First-principles data

Compound, Space group, System, Method, Result, measured
ZnZrPd2, "P63/mmc, no. 194", on the lattice of MgZrPd2, hybrid DFT (HSE06), elastic stiffness constant C33 201.1 GPa; elastic stiffness constant C44 20.72 GPa; Poisson's ratio (Hill) 0.371; vL (polycrystal) 4.327 km/s; vt (polycrystal) 1.960 km/s; Debye temperature ΘD from the average sound velocity 251.9 K, -
Bi2SeTe2, "R3m, no. 160", -, r²SCAN+rVV10, computed Eg 0.67 eV, "Bi2SeTe2 (kawazulite, rhombohedral tetradymite-type, R-3m): band gap 0.3 eV (single crystal, 295 K, infrared reflectance with Kramers-Kronig analysis)"
Cd2HgO3, "Imm2, no. 44", -, GAM, average volume per atom 18.2 A^3/atom, -
Mo3S4Te2, "P3m1, no. 156", -, PET-OMat-S+D3(BJ) (machine-learned potential), formation energy -0.70 eV/atom, -